| crystal | symmetry | case | method | remark | result | expt. |
|---|---|---|---|---|---|---|
| cubic perovskite AgMgF3 | - | - | r²SCAN+rVV10 | - | total magnetic moment per atom 0.00 Bohr magnetons per atom | - |
| Ge2Se3 | P-31m | reaction: release_Se | the RPA on a reaction (on r²SCAN's orbitals, with some energies from vdW-DF-cx) | from its rivals | ΔE (RPA) for Se(s) loss 0.73 eV per Se atom | - |
| Ba2Mn2P2O | P63/mmc | - | Meep, on r²SCAN+rVV10 with the gap of HSE06 | - | WGP extinction ratio at 365 nm 23.5 dB; wire-grid polarizer transmittance at 365 nm 68 % | - |
| Li5Ni2(PO4)3 | P-1, triclinic | - | r²SCAN+U | - | maximum local moment m_max 1.74 μ_B; net magnetization 0.00 T; energy of the lowest non-ferromagnetic order relative to the ferromagnetic state -1 meV per magnetic atom | - |
| MgHg2CdTe4 | I-42m, tetragonal | - | HSE06 | - | volume 34.9 Å3/atom | - |
| Sr2Hf7O16 | R-3 | - | Boltzmann equation in r²SCAN | - | r2SCAN BTE coherent share of κ_lat at 300 K 11.00 %; κph anisotropy ratio (max/min, 300 K, r2SCAN-BTE) 1.23; 300 K lattice thermal conductivity (LTC) in the lowest-κ direction from r2SCAN Boltzmann transport calculations 5.39 W/mK; average frequency-normalised phonon linewidth at 300 K (Boltzmann transport, r2SCAN) 2.40 %; lattice thermal conductivity (κxx + κyy + κzz)/3 at 300 K in r2SCAN 5.8 W/mK | - |
| Sc3SnN2 | P63/mmc, hexagonal | (10-10) slab | r2SCAN | - | electron work function 3.07 eV | - |
| TlSbP2Se6 | P21, monoclinic | - | HSE06 | - | calculated Eg 2.07 eV | band gap 1.68 eV (powder, diffuse reflectance) |
| Ba4SnSb | I41/amd, tetragonal | - | r²SCAN, for the best-conducting or the mean polarisation | - | photon energy at which the interband ε2 reaches 1 for the best-conducting or the mean polarization 0.94 eV; energy of the lowest-lying plasmon mode for the most conducting or the mean polarization 0.59 eV | - |
| BaBAsO5 | P3121, trigonal | - | Boltzmann equation in r²SCAN | - | r2SCAN BTE coherent share of κ_lat at 300 K 33.51 %; κph anisotropy ratio (max/min, 300 K, r2SCAN-BTE) 3.33; 300 K lattice thermal conductivity (LTC) in the lowest-κ direction from r2SCAN Boltzmann transport calculations 0.83 W/mK; average frequency-normalised phonon linewidth at 300 K (Boltzmann transport, r2SCAN) 6.02 %; directionally averaged lattice thermal conductivity κL at 300 K from the r2SCAN phonon BTE 1.47 W/mK | - |
| Na7Tl | Fm-3m, cubic | - | r2SCAN | - | volume 33.2 Å3/atom | - |
| LiPd5 | C2/m, monoclinic | - | r2SCAN | - | shear modulus of elasticity 52 GPa; Young's modulus of elasticity 140 GPa | - |